rock-salt MgS in Fm-3m by LDA => lattice constant a 5.129 angstrom; vs lab value: a = 5.2 Å (cubic, 298 K)
cubic Cs₂SnBr₆, using the r2SCAN-rVV10 relaxed structure by DD-RSH-CAM with spin-orbit coupling => calculated minimum vertical gap between the valence and conduction bands 3.70 eV
tetragonal BaMn₂P₂ in I4/mmm by PBE+U => spin moment at the Mn site 4.20 μ_B; vs lab value: ordered moment = 4.2 μB (ThCr2Si2-type tetragonal, powder, for Mn, neutron diffraction)
monoclinic ZnWO₄ in P2/c by AM05, Reuss's bound, as under hydrostatic pressure => B0 142 GPa; vs lab value: bulk modulus = 145 GPa (wolframite)